First-principles data

1. MgCd$_4$ZnTe$_6$ [Cm]: PBE+D3 (remark: doubtful: it includes the strain energy of another functional's geometry) formation energy per atom -0.48 eV per atom
2. HfZr3S8 [C222]: HSE06@PBE calculated lowest direct band-gap energy E$_{dir}$ 1.415 eV
3. thallium tetrafluoroaluminate [P4/mmm], +3% [001] uniaxial strain: RPBE calculated lowest direct band-gap energy E$_{dir}$ 4.372 eV
4. LuNiGe [Pnma]: PBE average volume per atom 16.9 Å^3/atom
5. TiSi$_2$C$_3$ [P3m1]: LDA electron effective mass 1.07 m0
6. TiMo$_2$CN$_2$ [P$\bar{3}$m1]: WC electronic DOS in a window of about ±0.2 eV centered on the Fermi energy 0.489 states/eV per atom
7. CoCu$_3$Al$_5$ [P2/m]: EAM (force field) bulk modulus B 93 GPa
8. cubic Ag2O [Pn-3m], +1.6% biaxial strain in the (110) plane: r2SCAN (remark: without LO-TO splitting) highest Γ-point phonon frequency 555 cm^-1 [experiment: unstrained Ag2O (Pn-3m): highest zone-centre phonon = 540 cm⁻¹ (powder, 300 K, far-infrared absorption)]
9. magnesium oxide [P4/mmm]: rev-vdW-DF2 ρ$_{calc}$ 2.082 g/cc, average nearest-neighbour interatomic distance 1.992 angstrom, lattice parameter along the a axis 2.818 angstrom, lattice constant c 4.049 angstrom, average of the 4 shortest interatomic distances from the Mg site 1.992 angstrom [experiment: MgO (Fm-3m): density = 3.58 g/cm³ (Irtran 5)]
10. Ti2N2O [Cmc21]: PBE (remark: doubtful: it includes the strain energy of another functional's geometry) formation energy per atom -1.85 eV per atom
11. B2 TmMg: r2SCAN net spin moment 0.77 μB/atom
12. Hf4PtZn [C2/m]: PBE+rVV10L (remark: doubtful: it includes the strain energy of another functional's geometry) formation energy per atom -0.44 eV per atom
13. NaGe$_2$ [P$\bar{3}$m1], at the lattice parameters of SrGe$_2$: PET-OMAD-S (machine-learned potential) (remark: without LO-TO splitting) highest Γ-point phonon frequency 229 cm^-1
14. In4GaN5 [R-3m]: WC (remark: doubtful: it includes the strain energy of another functional's geometry) formation energy per atom 0.12 eV per atom
15. TaNbC$_2$ [C2]: PET-OMAD-S (machine-learned potential) formation energy per atom -0.66 eV per atom
16. Pb$_4$SnSe$_5$ [I4/mmm]: PBE average volume per atom 29.6 Å^3/atom
17. WMoS2Se2 [Pm], -4.5% biaxial strain in the (001) plane: GLLB-SC hole conductivity effective mass (directional harmonic mean) 1.104 m0
18. SiGe [P$\bar{3}$m1], ε$_{biax}$ = +4.5% in the (0001) plane: LDA (remark: without LO-TO splitting) highest Γ-point phonon frequency 434 cm^-1 [experiment: Si0.5Ge0.5 (diamond-type random alloy, Fd-3m): highest zone-centre phonon = 490 cm⁻¹ (film, 300 K, Raman scattering)]
19. Ca$_2$BiTaO$_6$ [Pmm2]: vdW-DF-C09 electron effective mass 2.03 m0
20. gallium(II) sulfide, 2D form, +0.8% in-plane uniaxial strain perpendicular to the shortest lattice vector: PBE total energy per atom referenced to zero strain 0.330 meV per atom, σ$_{2D}$ (uniaxial, tensile positive) 0.615 N/m
21. In$_5$P$_2$AsBi$_2$ [Cm]: PET-OMAD-S (machine-learned potential) formation energy per atom -0.06 eV per atom
22. ZnCdSeTe [Pmm2]: HSEsol calculated band gap 1.46 eV
23. In2SbAs [P-4m2]: PBEsol average volume per atom 31.4 Å^3/atom
24. ZrMoS$_4$ [P$\bar{6}$m2], -1.6% [0001] uniaxial strain: PBE+D3(BJ) lattice parameter along the a axis 3.339 angstrom, lattice constant c 11.83 angstrom, ρ$_{calc}$ 4.587 g/cc, average nearest-neighbour interatomic distance 2.483 angstrom, minimum first-shell distance around Zr 2.522 angstrom, longest Zr–X distance (X = first-shell neighbor) 2.522 angstrom